Calculated properties

Sn₅S₂Te₃ (space group Cm)
functional: PET-OMat-S (machine-learned potential)
shear modulus (VRH average): 15.21 GPa
modulus of elasticity (Hill average): 39.15 GPa
Voigt-Reuss-Hill Poisson ratio ν_VRH: 0.287
polycrystalline longitudinal elastic wave velocity vl: 2.969 km s⁻¹
polycrystalline transverse sound velocity: 1.623 km s⁻¹
elastic-constant Debye temperature TD: 173.6 K

MoSi2-type Zr2Pd (space group I4/mmm)
functional: BEEF-vdW
volume per atom: 20.4 Å^3/atom
experiment: volume 19.87 Å³/atom (diffraction)